## Al4PAs2Sb in Pmm2
r2SCAN meta-GGA results
calculated maximum bandgap in the neighbourhood of the Fermi energy: 1.002 eV
calculated energy separation between the highest filled and lowest empty states: 1.002 eV

## SnSi4Ge4C in Cm
r2SCAN meta-GGA results
remark: doubtful: it includes the strain energy of another functional's geometry
formation enthalpy: 0.20 eV/atom

## ordered Na0.75Li0.25I in Pm-3m
GGA-PBE results
average volume per atom: 33.1 Å^3/atom

## HfNbCrN3 in P3m1, O_N (next to 3 Hf and 3 Nb), on 1 of 12 sublattice sites
GGA-PBE results
remark: doubtful: the cells may differ in a second way, such as a distortion that only some of them made, so their differences needn't come from the stated change
density of states within about 0.4 eV of the Fermi energy: 0.357 states/eV per atom
near-E_F spin polarization: -8.53 %
total magnetic moment per cell: 8.833 μ_B
highest spin moment of any atom: 2.104 μ_B

## Rh3Co2Al5 in C2/m, (100) surface, 12.0 Å film
r2SCAN meta-GGA results
remark: doubtful: it includes the strain energy of another functional's geometry
surface energy σ: 2.42 J m⁻²

## MnCoAl2 in P4/mmm, (110) surface, 4.0 Å film
GGA-PBEsol results
vacuum work function: 4.70 eV

## W4Re3 in I4mm, Ta substituting for W (site 2 of 4), 25% Ta
DFT-LDA results
density of states within about 0.4 eV of the Fermi energy: 0.765 states/eV per atom

## NbWS2Te2 in P3m1, I_Te (next to 3 W), on 1 of 8 sublattice sites
PBE+D3(BJ) results
remark: doubtful: the average over energy may be far from the value at the Fermi level itself, and can even change the other way
density of states within about 0.4 eV of the Fermi energy: 0.469 states/eV per atom

## alpha-iron(111) surface, t_film = 6.4 Å
optB88-vdW results
net magnetization: 2.37 μB/atom

## CSi3 in P3m1
GGA-PBE results
lattice parameter along the a axis: 3.409 angstrom
c-axis length: 5.922 angstrom
ρ_calc: 2.682 g/cm^3
mean distance to the closest neighbouring atom: 2.036 angstrom
average distance d_avg from C to the 4 nearest atoms: 2.013 angstrom

## monoclinic nickel(II) tungstate
GGA-PBE results
highest spin moment of any atom: 1.583 μ_B
expt.: ordered moment 2.25 μB (single crystal, for Ni, single-crystal neutron diffraction)

## ordered Ga0.5Al0.5As(100) surface in Pmn21, t_film = 8.1 Å
DFT-LDA results
conduction band minimum below the vacuum level: 4.32 eV

## MoReS4 in C2/m, two-dimensional crystal, 1 layer thick
PBE+D3(BJ) results
formation enthalpy: -0.62 eV/atom

## WMoS3Se in Cm, sheet, 2 layers
DFT-LDA results
remark: doubtful
ionization energy: 5.87 eV

## TaMoC2 in P-6m2
GGA-PBEsol results
lowest ω_opt(Γ) (< 0 if imaginary): 159.5 cm^-1

## Ge2Si in Pm, V_Si^0 (site 4 of 4), 24-site supercell, μ_Si at the Si-rich limit
GGA-PBEsol results
remark: doubtful: it includes the strain energy of another functional's geometry
defect formation energy: 2.07 eV

## InGaSeTe, two-dimensional crystal
GGA-PBEsol results
remark: doubtful
ionization energy: 4.91 eV

## titanium(III) chloride (TiCl3), two-dimensional crystal
GGA-PBE results
highest spin moment of any atom: 0.753 μ_B

## CoIr2Si6 in Immm
GGA-PBEsol results
average volume per atom: 14.3 Å^3/atom

## IrCoNiSi6(100) surface in Imm2, t_film = 7.6 Å
GGA-PBE results
density of states within about 0.2 eV of the Fermi energy: 0.440 states/eV per atom

## AgCuNiSn(110) surface in F-43m, t_film = 6.5 Å
GGA-PBEsol results
remark: doubtful
density of states within about 0.2 eV of the Fermi energy: 0.427 states/eV per atom

## lonsdaleite germanium(10-10) surface, H-terminated 10.4 Å slab
HSE06 hybrid DFT results
conduction band minimum below the vacuum level: 3.33 eV

## TiNbO4, (100) thin film, ~10 Å slab cut parallel to {110} of the tetragonal parent structure, with Se occupying the outermost O sites
revPBE+U results
density of states within about 0.2 eV of the Fermi energy: 0.353 states/eV per atom
near-E_F spin polarization: 18.56 %
highest spin moment of any atom: 0.939 μ_B

## chromium silicon telluride (CrSiTe3) in R-3
PBE+D3(BJ) results
remark: doubtful: the gap is so narrow that the bands may be inverted
harmonic mean of the directional hole effective masses: 0.630 m_0

## CuPt-ordered In0.5Ga0.5As(11-20) surface, t_film = 8.3 Å
GGA-PBEsol results
conduction band minimum below the vacuum level: 3.95 eV

## CoNiSi4(11-20) surface in R-3m, t_film = 3.7 Å
SevenNet-l3i5 (machine-learned potential) results
surface energy σ: 1.51 J m⁻²

## t-hafnia(100) surface, t_film = 7.0 Å
DFT-LDA results
calculated minimum vertical band gap: 3.694 eV
expt.: bulk HfO2 (phase not stated): smallest direct gap 5.9 eV

## Pt3Se5S in R3, two-dimensional crystal, number of layers: 2
PBE+D3(BJ) results
energy of cleavage: 0.69 J m⁻²

## Sc2Ge2S5 in P-3m1, two-dimensional crystal, number of layers: 2
DFT-LDA results
harmonic mean of the directional hole effective masses: 0.448 m_0

## Au3NbSeS3 in R3m
GGA-PBE results
harmonic mean of the directional hole effective masses: 0.504 m_0
VRH shear modulus G: 18.50 GPa
VRH-averaged elastic modulus E: 47.10 GPa
highest Gamma-point phonon wavenumber of the calculated cell: 362.1 cm^-1

## Ru2CuAl in Pmn21, (100) surface, 8.6 Å film
MACE-MPA-0 (machine-learned potential) results
surface energy σ: 1.67 J m⁻²

## BAl2N3 in Cm
GGA-PBE results
highest Gamma-point phonon wavenumber of the calculated cell: 966.1 cm^-1